formula & space group & case & method & remark & result & experimental value \\
\hline
Cu1 Mn1 O4 V1 & Cmcm & - & r2SCAN+U+rVV10, at 300 K with vibrations & - & finite-temperature volume V at room temperature (r²SCAN+U, vibrations included) 11.64 Å³ per atom & volume = 11.67 Å³/atom (293 K, diffraction) \\
titanium arsenide & P6$_3$/mmc & Cu at an interstitial site & r2SCAN & - & single-atom copper binding energy in the host -0.85 eV; ΔV on adding one Cu atom 9.8 Å^3; change in total cell magnetisation on addition of one copper atom 0.00 μ_B & - \\
Bi2 Mo1 O6 & Cmce & - & r2SCAN+rVV10 & - & calculated density 8.54 g/cc; E$_{compound}$ − E$_{competing}$ phases 52 meV per atom; cohesive energy 4.86 eV/atom & Bi2 Mo1 O6 (γ, Pca21): density = 8.26 g/cm³ (observed density) \\
Al1 Ga1 Ni1 O4 & Imma & - & r2SCAN & - & E$_f$ -2.30 eV/atom & - \\
zinc-blende AlAs & F-43m & - & LDA & - & net magnetic moment μ 0.00 μB per atom & - \\
In1 P1 Se1 Zn1 & R3m & - & derived from a search for surface states (r2SCAN+rVV10) & - & surface band gap as a percentage of the bulk gap at the semi-local level 100 % & - \\
Pt3 Rh1 & I4/mmm & - & r2SCAN & - & largest atomic magnetic moment 1.02 μ_B; magnetization 0.41 T; absolute spin polarisation at the Fermi level 6 %; ferromagnetic stabilization energy relative to the lowest competing magnetic order 54 meV per magnetic atom & - \\
Ca2 Cl5 Na1 & Cmcm & Ga dopant on a Ca site & the study of a defect in HSE06 (with r2SCAN+rVV10's lattice and size correction) & - & donor ionisation energy E$_C$ − E$_D$ calculated with HSE06 3.37 eV; HSE06 defect acceptor level above the VBM 3.30 eV; deepest defect level from the nearest band edge (HSE06) 3.30 eV & - \\
B13C2 & R-3m & (02-21) surface & r2SCAN & - & vacuum work function 5.00 eV & - \\
Ca1 La2 Se4 & I-42d & - & QSGW & - & theoretical band-gap energy 3.29 eV & - \\
Al1 Ca2 Pt2 & Fdd2 & - & r2SCAN & - & mean atomic volume 21.6 Å³ per atom & - \\
barium selenite & P2$_1$/m & - & an estimate of Ce³⁺'s light (r2SCAN+U ΔSCF and a learned potential's force constants, scaled to measurement) & - & estimated photon energy of 5d → 4f emission from trivalent cerium 3.52 eV & - \\
NiAl15Sb12As4 & R3m & - & r2SCAN+rVV10 & - & bulk modulus B$_0$ 61 GPa & - \\
Ag8 Al7 Au1 Cd16 O32 & C2 & - & r2SCAN & - & shear modulus 17 GPa; E 47 GPa & - \\
molybdenum diarsenide & C2/m & - & r2SCAN & - & bulk modulus B$_0$ 150 GPa & - \\
SnSbTe3 & R-3 & - & QSGW with the vertex & - & vertex-corrected QSGW band gap 0.28 eV; vertex-corrected QSGW direct band gap 0.28 eV & - \\
La16 Pd15 Sb32 Zn1 & I-42m & (101) surface & r2SCAN+rVV10 & - & E$_{surf}$ 1.01 J/m² & - \\
Si1 Te4 Zn2 & I-4 & - & r2SCAN+rVV10 & - & shallow-donor binding energy in the hydrogenic effective-mass approximation 51.3 meV; orbit radius of a donor electron in the hydrogenic model 12.5 Å; effective static dielectric constant seen by a point charge 11.3 & - \\
Nb3 Pt1 Ta4 & P4/mmm & (110) surface & RPBE & - & RPBE adsorption energy of CO -2.55 eV & - \\
N3 Sr1 W1 & C2/c & - & r2SCAN & - & bulk modulus B$_0$ 88 GPa & - \\
Y8Sc23TcO48 & P2 & - & PBE0 & - & E$_f$ -3.63 eV/atom & - \\
Ag2 Cd1 S3 Se1 Sn1 & Cm & (11-2) surface & r2SCAN+rVV10 & - & E$_{surf}$ 0.55 J/m² & - \\
strontium gallate & P6$_3$22 & - & HSE06 & - & theoretical minimum direct energy gap 4.44 eV & - \\
Ca2 O8 P2 Zn1 & P-1 & - & r2SCAN & - & mean atomic volume 13.0 Å³ per atom & - \\
hafnium tungstate & C2/c & gap: HSE06, wavelength: 589, thickness: 500 & an independent-particle absorption spectrum (r2SCAN, shifted to HSE06's gap) & - & theoretical absorption onset relative to the band gap 0.18 eV; n at 589 nm 2.12; double refraction for 589 nm light 0.142 & - \\
NdSbO4 & C2/c & - & HSE06 & 4f levels left out & theoretical minimum direct energy gap 4.19 eV & - \\
Ag5 Cu1 & P4/mmm & (203) surface & r2SCAN & - & vacuum work function 4.29 eV & - \\
B1 La1 N1 Ni1 & P4/nmm & neutral vacancy on the N sublattice & r2SCAN & - & vacancy-induced Δμ$_{tot}$ 0.87 μ_B & - \\
Ba2 Cu2 Se5 Zr1 & C2/m & - & r2SCAN & - & bulk modulus B$_0$ 50 GPa & - \\
TiSe5 & Cmcm & - & r2SCAN+rVV10 & - & mean atomic volume 24.4 Å³ per atom & - \\
Ti6C2N & C2/m & - & r2SCAN & the magnetic order is undecided & net magnetic moment μ 0.03 μB per atom & - \\
Cu4 Er3 Si4 & Immm & - & r2SCAN & 4f moments left out & net magnetic moment μ 0.00 μB per atom & - \\